Computed values

barium lead chloride (Ba2PbCl6) (#42) by r²SCAN → energy above the lowest-energy combination of other phases 14 meV atom⁻¹
cadmium platinum oxide (CdPt3O6) (#65) by a calculation of effective masses (r2SCAN on HSE06's structure, without spin-orbit coupling) → hole effective mass in the lightest direction 0.28 m0, energy separation to the next band at the valence band maximum 1.40 eV, minimum CB to CB+1 separation ΔE_min around the CBM 0.10 eV, minimum splitting between the top two valence bands near the VBM 1.08 eV, average effective mass of the heavier carrier (r2SCAN) 2.82 m0
Cs2IrInH6 (Fm-3m) by r2SCAN+rVV10 → theoretical density 5.96 g/cm^3, energy above the lowest-energy combination of other phases 113 meV atom⁻¹, cohesive energy Ec 2.84 eV atom⁻¹
Ti3Nb2Si3C (P63/mcm) by r²SCAN → theoretical density 5.50 g/cm^3, energy above the lowest-energy combination of other phases 39 meV atom⁻¹, cohesive energy Ec 6.21 eV atom⁻¹, DOS at EF 0.27 per eV per atom
Rb2KTiOF5 (I4) by r²SCAN → volume per atom 17.4 A^3/atom
Sc2PtAu intermetallic (#123) by r2SCAN, from the optical spectrum → plasma frequency of the conduction electrons 5.85 eV
gallium aluminum nitride (GaAl2N3) (#156) by HSE06 → calculated Eg 4.13 eV [experiment: GaAl2N3 (alloy, P63mc): band gap = 4.87 eV (film, optical transmittance and reflectance)]
bismuth chloride (BiCl3) (#63) by r2SCAN+D4, averaged at 300 K → mean hole effective mass mh* 1.98 m0
rubidium palladium oxide (Rb2PdO2) (#71) by HSE06 → calculated direct band gap 3.24 eV
ThPo (#221) by phonons alone in r2SCAN, at 300 K → electron λ_mfp(300 K) 24.6 nm
NaY(TeO3)2 (P21/c) by r²SCAN → total magnetic moment per atom 0.00 μB per atom
KZn2InTe4 (Ama2) by r²SCAN → volume per atom 34.1 A^3/atom
Li2TmTl5 intermetallic (#123), compare: mixture by LDA (remark: 4f levels left out) → volume in the local-density approximation 21.65 A^3/atom, LDA-calculated formation enthalpy ΔHf at 0 K -0.275 eV atom⁻¹
cadmium silicon phosphide (CdSiP2) (#122) by r2SCAN+rVV10 → pressure coefficient of the mean refractive index -3.41 10⁻³ per GPa, max. stress optical coefficient (SOC) 38.98 per TPa, maximum acousto-optic figure of merit M2 for longitudinal waves 16.7 10⁻¹⁵ s³/kg, largest Brillouin scattering figure of merit n⁷p²/ρv 158.6 10⁻⁹ m² s/kg
OsCaAsF (#129) by phonons alone in r2SCAN, at 300 K → electron MFP at 300 K from r²SCAN 8.3 nm
BaNb3O6 (P-62m) by r2SCAN+rVV10, from the optical spectrum → plasma frequency of the conduction electrons 1.91 eV